Simulation summary

KNa₃WO₅ (space group C2/m)
functional: r2SCAN meta-GGA
cell volume per atom: 15 Å3/atom
measured: volume = 15.13 Å³/atom (diffraction)

ThCo₂Ni₃ (space group Cmmm)
functional: r2SCAN meta-GGA
cell volume per atom: 14 Å3/atom

NiCoAs₂S₂ (space group P2₁)
functional: r2SCAN meta-GGA
cell volume per atom: 15 Å3/atom

LuTa₃O₉ (space group Pnma)
functional: r2SCAN meta-GGA
cell volume per atom: 11 Å3/atom

Ti₃GeO₈ (space group P2/m)
functional: PBE0
cell volume per atom: 10 Å3/atom

BaMnCuAs₂ (space group I4̄m2)
functional: r2SCAN meta-GGA
cell volume per atom: 22 Å3/atom

TlPaO₃ (space group Pm3̄m)
functional: r2SCAN meta-GGA
cell volume per atom: 17 Å3/atom

Ca₃GaN₃ (space group P6₃/m)
functional: r2SCAN+rVV10
cell volume per atom: 16 Å3/atom

KCaAsTe₃ (space group P2₁/c)
functional: r2SCAN+rVV10
cell volume per atom: 33 Å3/atom

Y₂Zn₁₇ (space group R3̄m)
functional: r2SCAN meta-GGA
cell volume per atom: 15 Å3/atom
measured: volume = 16.07 Å³/atom (diffraction)

Na₂Al₂Si₃O₁₀ (space group Fdd2)
functional: r2SCAN meta-GGA
cell volume per atom: 15 Å3/atom
measured: Na2Al2Si3O10 (C2): volume = 12.96 Å³/atom (diffraction)

Sc₇Ga₂Te₂ (space group Imm2)
functional: r2SCAN+rVV10
cell volume per atom: 23 Å3/atom